Simulation summary

Cl6CsRbSn (space group F-43m), superlattice, 1/1 stacking; DFT-r2SCAN (remark: doubtful); hole eff. mass (directional harmonic avg.) 1.621 m_e
AgAuLi2O4Pd2 (space group Pmm2), superlattice, 2/2 stacking; DFT (LDA) (remark: doubtful: the gap is so narrow that the bands may be inverted); hole eff. mass (directional harmonic avg.) 0.479 m_e
SSeW (space group P-6m2), superlattice, 2/2 stacking; GFN1-xTB (tight binding); hole eff. mass (directional harmonic avg.) 1.159 m_e
Ba2CuO2Br (space group R-3m); DFT (LDA) (remark: doubtful); hole eff. mass (directional harmonic avg.) 4.286 m_e
Cu2GaO4Sc (space group P-3m1), superlattice, 1/1 stacking; DFT-r2SCAN (remark: doubtful); hole eff. mass (directional harmonic avg.) 1.435 m_e
ordered Na0.5Li0.5TaO3 (space group R3); DFT-PBE; hole eff. mass (directional harmonic avg.) 2.425 m_e
ordered Al0.5Ga0.5N (space group P-6m2), superlattice, 3/3 stacking; DFT-PBE; hole eff. mass (directional harmonic avg.) 0.509 m_e
InN3Sc2 (space group P3m1); DFT-PBE; hole eff. mass (directional harmonic avg.) 0.659 m_e
O6SnSr2Ti (space group P4/mmm); DFT-PBEsol (remark: doubtful); hole eff. mass (directional harmonic avg.) 1.084 m_e
GeSi2C3 (space group P63mc); DFT-PBEsol; hole eff. mass (directional harmonic avg.) 0.578 m_e
Cd4S3Se3Zn2 (space group Pm), superlattice, 1/1 stacking; DFT-PBEsol; hole eff. mass (directional harmonic avg.) 0.224 m_e
Cl6KTeTl (space group F-43m), superlattice, 1/1 stacking; PW91; hole eff. mass (directional harmonic avg.) 2.207 m_e
cubic BaZrO3 (space group Pm-3m); DFT-r2SCAN (remark: doubtful); hole eff. mass (directional harmonic avg.) 1.271 m_e
ordered Na0.5Li0.5Te0.5Se0.5 (space group P3m1), superlattice, 2/2 stacking; DFT-r2SCAN; hole eff. mass (directional harmonic avg.) 0.549 m_e
ordered AlSb0.5As0.5 (space group P-4m2), superlattice, 1/1 stacking; DFT-PBE; hole eff. mass (directional harmonic avg.) 0.175 m_e; Hill-averaged shear modulus GH 33.43 GPa; VRH Young's modulus 83.90 GPa
ordered SnTe0.25Se0.25S1.5 (space group C2), superlattice, 2/2 stacking; DFT (LDA) (remark: doubtful); hole eff. mass (directional harmonic avg.) 1.874 m_e
SiGeS4 (space group Pbcm), 2 + 2 superlattice; r²SCAN+rVV10; hole eff. mass (directional harmonic avg.) 1.634 m_e
wurtzite AsGa (space group P63mc); GLLB-SC; hole eff. mass (directional harmonic avg.) 0.130 m_e; vs observed: AsGa (F-43m): hole mass = 0.51 m_e (300 K)
S2W (space group P63/mmc); DFT-PBE; hole eff. mass (directional harmonic avg.) 0.630 m_e; vs observed: S2W (single layer, P63/mmc): hole mass = 0.4 m_e (monolayer, film, 110 K, ARPES)
ordered Ga0.5Al0.5Sb0.5As0.5 (space group Cm), superlattice, 4/4 stacking; DFT-PBEsol; hole eff. mass (directional harmonic avg.) 0.114 m_e
ordered Ba0.5Sr0.5TiO3 (space group Pmma), superlattice, 2/2 stacking; DFT-PBEsol (remark: doubtful); hole eff. mass (directional harmonic avg.) 1.182 m_e
ordered K0.25Na0.25Li0.5Cl0.5I0.5 (space group R3m), superlattice, 1/1 stacking; DFT-PBE; hole eff. mass (directional harmonic avg.) 0.818 m_e
Bi2FeO6Sc (space group R3), superlattice, 1/1 stacking; DFT-r2SCAN; hole eff. mass (directional harmonic avg.) 1.660 m_e; highest spin moment of any atom 4.094 μ_B
AlBGaP4Sc (space group Pm), superlattice, 1/1 stacking; RPBE (remark: doubtful); hole eff. mass (directional harmonic avg.) 0.619 m_e